| Formula | Space group | Case | experiment | Method | Remark | Result |
|---|---|---|---|---|---|---|
| Sn3Cd3SeS2Te3 | Cm, monoclinic | - | - | rev-vdW-DF2 | doubtful: it includes the strain energy of another functional's geometry | formation energy -0.41 eV/atom |
| GeSc2Se2Te2 | Imm2, orthorhombic | +0.5% uniaxial strain along [010] | - | PBEsol | - | volume 25.4 Å³/atom |
| PdCo3 | Cmmm, orthorhombic | - | - | LDA | doubtful: it includes the strain energy of another functional's geometry | formation energy 0.16 eV/atom |
| Hf3Co2Si3 | Cmcm, orthorhombic | - | - | PBE | - | volume 15.2 Å³/atom |
| Cd3ZnS4 | Pm, monoclinic | - | - | r2SCAN | - | mean distance from the S site to its 4 nearest neighbours 2.497 Å |
| ZrSnSe4 | P-3m1, trigonal | +2.4% biaxial strain in the (0001) plane, other dimensions held | - | PBE+D3(BJ) | doubtful: the gap is so narrow that the bands may be inverted | mean electron effective mass 0.49 m_e |
| Sc3V3N8 | P-6, hexagonal | - | - | HSE06 | - | computed smallest direct gap 1.999 eV |
| Fe3Ni3Si2 | Pmmm, orthorhombic | -1% biaxial strain in the (100) plane | - | PBE | - | lattice constant a 3.496 Å; lattice constant b 3.603 Å; lattice constant c 7.042 Å; density 7.485 g/cm³; mean distance to the nearest neighbour 2.472 Å; shortest distance from Fe to its first shell of neighbours 2.461 Å |
| cubic BaCl2 | Fm-3m | -0.75% uniaxial strain along [001] | - | PBE | - | mean electron effective mass 0.40 m_e |
| Lu3GeN3O2 | Fmm2 | - | - | r2SCAN | doubtful | hole mass (harmonic mean over directions) 0.991 m_e |
| CSi3 | P3m1 | -0.5% biaxial strain in the (0001) plane | - | GFN1-xTB (tight binding) | - | computed band gap 0.00 eV |
| Sb2OTe2 | - | sheet | - | PBE | - | mean electron effective mass 0.82 m_e |
| TiSiC2 | P63mc | - | - | PBEsol | - | volume 11.6 Å³/atom |
| InAl2Sb3 | I-4m2 | - | - | SevenNet-l3i5 (machine-learned potential) | - | volume 32.3 Å³/atom |
| RbLiMgF4 | P4/mmm, tetragonal | at 2 GPa | - | PBEsol | - | mean electron effective mass 0.56 m_e |
| Mg2Pb (magnesium plumbide) | Fm-3m, cubic | +2% uniaxial strain along [110], other dimensions held | - | r²SCAN+D3(BJ) | - | density of states within about 0.2 eV of the Fermi level 0.043 states/eV per atom; energy relative to the unstrained cell 2.617 meV/atom; uniaxial stress, positive in tension 1.552 GPa |
| SnGeSi2O8 | Pm, monoclinic | +0.75% biaxial strain in the (001) plane | - | rigid-ion Morse (force field) | - | volume 9.5 Å³/atom |
| Zn2As3I | C2/c, monoclinic | - | - | HSE06@PBE | - | computed band gap 1.60 eV |
| HfZr6VN8 | P2/m | - | - | PBEsol | - | density of states within about 0.4 eV of the Fermi level 0.360 states/eV per atom; spin polarisation near the Fermi level 5.95 %; largest spin moment on one atom 1.029 μB |
| Ta2CTe2 | - | atomically thin sheet | - | r2SCAN | - | density of states within about 0.2 eV of the Fermi level 0.184 states/eV per atom |
| CaSrTi2O6 | P4mm, tetragonal | - | - | HSE06 | - | computed smallest direct gap 3.912 eV |
| Sr2ZrPbO6 | P4/mmm, tetragonal | - | - | MACE-MPA-0+D3(BJ) (machine-learned potential) | - | volume 15.0 Å³/atom |
| CuSbBr2I2 | P2/m, monoclinic | at 1.5 GPa | - | PBE+D3(BJ) | doubtful: the gap is so narrow that the bands may be inverted | mean electron effective mass 0.40 m_e |
| Tl2Pb2CuO6 | I4/mmm, tetragonal | at 5 GPa | - | PBE | - | density of states within about 0.4 eV of the Fermi level 0.115 states/eV per atom |
| AuCu3-type YIn3 | Pm-3m | - | - | PET-MAD-S 1.6 (machine-learned potential) | - | lowest optical phonon at the zone centre (negative if imaginary) 87.64 cm⁻¹ |
| MoCoCu2 | Amm2, orthorhombic | - | - | PBE | - | density of states within about 0.2 eV of the Fermi level 0.866 states/eV per atom; spin polarisation near the Fermi level -19.81 %; largest spin moment on one atom 0.566 μB |
| thortveitite-type indium germanate | C2/m, monoclinic | +3.6% biaxial strain in the (010) plane | unstrained In2Ge2O7 (C2/m): volume = 12.73 Å³/atom (300 K, diffraction) | PBE | - | volume 13.9 Å³/atom |
| SnSe2 | - | sheet, +2.4% uniaxial strain in its plane, at right angles to a shortest lattice vector | - | PBE | - | energy relative to the unstrained cell 4.109 meV/atom; uniaxial stress, positive in tension 1.255 N/m |
| MgZnO2 | Cm, monoclinic | +2.4% uniaxial strain along [010], other dimensions held | Mg0.5Zn0.5O (alloy): band gap = 4.5 eV (film) | PBEsol | - | computed band gap 1.74 eV |
| CuAlSiSe4 | I-4, tetragonal | -3% biaxial strain in the (001) plane | - | B3LYP | - | computed smallest direct gap 3.172 eV |
| KCuCoF5 | Imma | - | - | PBE+U | - | largest spin moment on one atom 2.750 μB |
| LaOI | P4/nmm | - | - | revPBE | - | hole mass (harmonic mean over directions) 0.685 m_e |